DFT results

Task: estimate the PBEsol result for Sn2Ge3Si3 [P3m1].
Answer: a-axis length 4.098 Å and cell length c 13.44 Å

Task: estimate the PBE result for a two-dimensional (2D) nanosheet of GeI2.
Answer: a-axis length 4.300 Å and thickness between the outermost atoms 3.489 Å

Q: What does PBEsol give for Mg4O7Te [No. 216]?
A: The a-axis length is 8.600 Å.

Task: estimate the PBEsol result for ordered In0.5Ga0.5Sb [No. 8].
Answer: a-axis length 6.441 Å, unit-cell parameter b 5.653 Å and cell length c 10.91 Å

Q: What does PBEsol give for LiMnRhO4 [Imma]?
A: The a-axis length is 5.714 Å, the unit-cell parameter b is 6.070 Å and the cell length c is 8.173 Å.

Task: estimate the PBEsol result for P_Ge in C3GeSi4 [No. 215] (1 in 4).
Answer: a-axis length 4.642 Å, ⟨d⟩ from the doped site to its 4 NNs 2.187 Å and ΔV/V (per-atom volumes) -1.538 %

Task: estimate the PBE+D3(BJ) result for I_Se (site 2 of 4) in MoSSe [No. 6] (1 in 8).
Answer: a-axis length 5.577 Å, unit-cell parameter b 3.221 Å, cell length c 12.55 Å, ⟨d⟩ from the doped site to its 3 NNs 2.760 Å and ΔV/V (per-atom volumes) 1.618 %

Task: estimate the PBE result for PtZn2 [No. 225].
Answer: a-axis length 5.961 Å

Q: What does PBEsol give for N substituting for O (site 7 of 9) in LaYO3 [P3m1] (11.1% N)?
A: The a-axis length is 3.784 Å, the cell length c is 17.75 Å, the ⟨d⟩ from the doped site to its 4 NNs is 2.300 Å and the ΔV/V (per-atom volumes) is 0.307 %.

Q: What does PBE give for Pt_Co in cubic CoGe (1 in 16)?
A: The a-axis length is 4.670 Å, the ⟨d⟩ from the doped site to its 13 NNs is 2.733 Å and the ΔV/V (per-atom volumes) is 2.044 %.

Q: What does PBE give for Co_Cu in Cu2LaSi2 [No. 139] (1 in 10)?
A: The a-axis length is 4.162 Å, the cell length c is 9.884 Å, the ⟨d⟩ from the doped site to its 4 NNs is 2.334 Å and the ΔV/V (per-atom volumes) is -0.628 %.

Q: What does PBEsol give for ordered Ge1.5Si1.5N4 [No. 146]?
A: The a-axis length is 9.409 Å and the cell length c is 5.777 Å.

Task: estimate the PBE+D3(BJ) result for Cl2N2SnZr [No. 12].
Answer: a-axis length 18.91 Å, unit-cell parameter b 3.503 Å, cell length c 6.338 Å, crystal density 4.907 g/cm^3, avg. NN distance rNN 2.311 Å and β angle of the conventional unit cell 95.22 degrees

Q: What does PBEsol give for MoNaO2 [No. 166]?
A: The a-axis length is 2.826 Å, the cell length c is 17.74 Å, the crystal density is 6.127 g/cm^3, the avg. NN distance rNN is 2.163 Å and the smallest interatomic separation is 2.121 Å.
In experiments on it, a = 2.92, c = 17.12 Å (α-NaFeO2 type).

Q: What does PBEsol give for P_N (site 1 of 6) in AlGa2N3 [No. 156] (1 in 24)?
A: The a-axis length is 3.190 Å, the cell length c is 15.54 Å, the ⟨d⟩ from the doped site to its 4 NNs is 2.181 Å and the ΔV/V (per-atom volumes) is 2.997 %.

Task: estimate the PBEsol result for BaO6SnSrZr [No. 131].
Answer: a-axis length 5.820 Å, cell length c 8.292 Å, crystal density 6.277 g/cm^3, avg. NN distance rNN 2.227 Å and avg. distance from Sn to its 6 NNs 2.056 Å

Task: estimate the r2SCAN result for ordered Zr0.25Ti0.75Si2 [No. 38].
Answer: a-axis length 7.177 Å, unit-cell parameter b 3.574 Å and cell length c 13.89 Å

Task: estimate the rev-vdW-DF2 result for Mo3S4Se4W [No. 6].
Answer: a-axis length 5.598 Å, unit-cell parameter b 3.234 Å and cell length c 12.74 Å

Task: estimate the PBE result for 2-MnP4.
Answer: a-axis length 5.121 Å, unit-cell parameter b 5.847 Å and cell length c 5.877 Å
Experimentally, it has a = 5.861, b = 5.104, c = 5.836 Å (diffraction, on the paper's own axes).

Q: What does PBE give for a slab model of the (100) surface of CFe3 (about 8 Å thick)?
A: The a-axis length is 4.476 Å, the unit-cell parameter b is 6.730 Å, the avg. NN distance rNN is 1.959 Å and the thickness between the outermost atoms is 6.730 Å.

Task: estimate the PBE result for Ta_Mo in ordered W0.5Mo0.5O3 [No. 38] (1 in 4).
Answer: a-axis length 7.543 Å, unit-cell parameter b 5.532 Å, cell length c 5.562 Å, ⟨d⟩ from the doped site to its 4 NNs 1.918 Å and ΔV/V (per-atom volumes) 0.130 %

Task: estimate the PBE result for Pb_Pt in L12 Cu3Pt (12.5% Pb).
Answer: a-axis length 3.755 Å, ⟨d⟩ from the doped site to its 12 NNs 2.732 Å and ΔV/V (per-atom volumes) 2.062 %

Q: What does PBE give for FeCoPd2 [Pmmm]?
A: The a-axis length is 2.682 Å, the unit-cell parameter b is 3.770 Å, the cell length c is 5.389 Å, the crystal density is 9.985 g/cm^3, the avg. NN distance rNN is 2.671 Å and the smallest interatomic separation is 2.667 Å.

Task: estimate the PBEsol result for vanadium replacing chromium in Cr3Ge [No. 223] (8.33% V).
Answer: a-axis length 4.541 Å, ⟨d⟩ from the doped site to its 14 NNs 2.643 Å and ΔV/V (per-atom volumes) 0.810 %

Q: What does PBE give for CoNiSi2 [No. 25]?
A: The a-axis length is 2.910 Å, the unit-cell parameter b is 3.321 Å, the cell length c is 4.745 Å, the crystal density is 6.293 g/cm^3, the avg. NN distance rNN is 2.355 Å and the smallest interatomic separation is 2.348 Å.

Q: What does LDA give for O_N (site 3 of 3) in Al2Ga2N3P [No. 6] (1 in 12)?
A: The a-axis length is 5.300 Å, the unit-cell parameter b is 3.285 Å, the cell length c is 5.889 Å, the ⟨d⟩ from the doped site to its 4 NNs is 2.141 Å and the ΔV/V (per-atom volumes) is 1.340 %.

Task: estimate the r2SCAN result for N6Nb5Ta [No. 187].
Answer: a-axis length 2.951 Å and cell length c 17.28 Å

Q: What does PBEsol give for Ti_W in NW [No. 186] (5.56% Ti)?
A: The a-axis length is 2.909 Å, the cell length c is 6.343 Å, the ⟨d⟩ from the doped site to its 4 NNs is 2.018 Å and the ΔV/V (per-atom volumes) is 0.215 %.

Q: What does PBE give for Sn substituting for Bi in InBi [P4/nmm] (under +0.5% of biaxial strain in the (001) plane, 12.5% Sn)?
A: The a-axis length is 4.995 Å, the cell length c is 4.932 Å, the ⟨d⟩ from the doped site to its 4 NNs is 3.231 Å and the ΔV/V (per-atom volumes) is -1.353 %.

Q: What does PBE give for Fe2Ni3 [No. 71]?
A: The a-axis length is 2.512 Å, the unit-cell parameter b is 3.533 Å, the cell length c is 12.65 Å, the crystal density is 8.512 g/cm^3, the avg. NN distance rNN is 2.495 Å and the avg. distance from Ni to its 12 NNs is 2.512 Å.

Task: estimate the PBE result for ordered RuGe0.5Si0.5 [No. 4].
Answer: a-axis length 4.807 Å, unit-cell parameter b 4.817 Å and cell length c 4.825 Å

Q: What does r2SCAN give for Ag2AlLi [No. 225]?
A: The a-axis length is 6.274 Å.
Experiment gives it a = 6.316 Å (diffraction).